crystal	space group	functional	atomic volume [Å^3/atom]	lab value
Pt4ZnAl3	I4/mmm	PET-MAD-S 1.6 (machine-learned potential)	14	-
Cs2CeCl6 (dicesium cerium hexachloride)	Fm-3m	r2SCAN+D4	33	Cs2CeCl6 (P-3m1): volume 32.48 Å³/atom (diffraction)
Ta2NbMo5	I4/mmm	DFT (r2SCAN)	16	-
CsCaHClF	Pmmm	vdW-DF-cx	24	-
Zr2TiPdNi3P4	Pm	DFT-PBEsol	14	-
Sr2CuS3	Immm	DFT-PBEsol	23	-
Cu4In2Al2S6TeSe	P1	DFT-PBEsol	21	-
V4Ni5	I4/mmm	DFT-PBEsol	11	-
CdZn4SeTe4	Imm2	Stillinger-Weber (force field)	28	-
Si4CGe3	Cm	MACE-MPA-0 (machine-learned potential)	18	-
RbNa4I5	C2/m	hybrid DFT (HSE06)	38	-
Zr6CuGaGe	P-6	PET-OMat-S (machine-learned potential)	20	-
CoCu2Al4	C2/m	r2SCAN+rVV10	13	-
TaSiP	P4/nmm	PET-OMat-S (machine-learned potential)	15	-
Y3Cu	P4/mmm	DFT (r2SCAN)	27	-
BaCaCdAs2	Cmc21	r2SCAN+rVV10	28	-